ordered Ge0.5Si0.5O2 in C222_1 (on the lattice of SnSiO4) was studied in DFT-PBE, where its electron band mass equals 0.55 mₑ.
Al5GaSb6 in Pm was studied in PBE0@PBE, where its calculated bandgap energy equals 2.1 eV.
Within GFN1-xTB (tight binding), Ga4P2AsSb in Pmm2 (-2% biaxial strain in the (100) plane) is found to have an energy difference ΔE with respect to the unstrained lattice of 7.566 meV atom⁻¹ and a mean in-plane stress (negative in compression) of -2.466 GPa.
Within DFT-PBEsol, simple cubic Si is found to have a volume per atom of 16 Å3/atom. In experiments on Si (Fd-3m), the volume is 20.02 Å³/atom (300 K, diffraction).
Within PBE+D3(BJ), 1T-PtSe2 (+1% biaxial strain in the (0001) plane) is found to have a density of electronic states g(E) within roughly 0.2 eV on either side of the Fermi level of 0.246 states/eV per atom, an energy difference ΔE with respect to the unstrained lattice of 2.360 meV atom⁻¹ and a mean in-plane stress (negative in compression) of 1.907 GPa.
Co2MnGe in Fm-3m was studied in DFT-r2SCAN, where its lowest optical phonon frequency at Γ (imaginary shown as negative) equals 222.1 cm⁻¹.
Within DFT-PBEsol, GeSc2Se2Te2 in I-4m2 (-0.75% biaxial strain in the (001) plane) is found to have a volume per atom of 25 Å3/atom.
V2Sr3O8 in R-3m (-1.2% uniaxial strain along [0001]) was studied in DFT-r2SCAN, where its lowest optical phonon frequency at Γ (imaginary shown as negative) equals -70.60 cm⁻¹, its average high-frequency dielectric constant equals 3.592, its long-wavelength index of refraction (isotropic average) equals 1.895 and its double refraction (n_e − n_o) equals 0.013.
ZnAuMn6N2 in P4/mmm was studied in DFT-PBEsol, where its total magnetic moment per atom equals 1.0 μB/atom.
SnCuNi2 in F-43m was studied in DFT (LDA), where its density of electronic states g(E) within roughly 0.2 eV on either side of the Fermi level equals 0.530 states/eV per atom and its Fermi velocity averaged over the Fermi surface equals 6.371 10⁵ m/s.
MnZrO3 in R-3 (+0.8% uniaxial strain along [1-100]) was studied in DFT-PBEsol, where its calculated bandgap energy equals 1.9 eV.
WMoS2Se2 in P3m1 (-2.4% biaxial strain in the (0001) plane) was studied in TASK, where its calculated direct gap E_g,dir equals 1.924 eV. In the lab, WMoS2Se2 (alloy, P63/mmc) shows an optical gap of 1.74 eV (nanostructure, UV-Vis absorbance).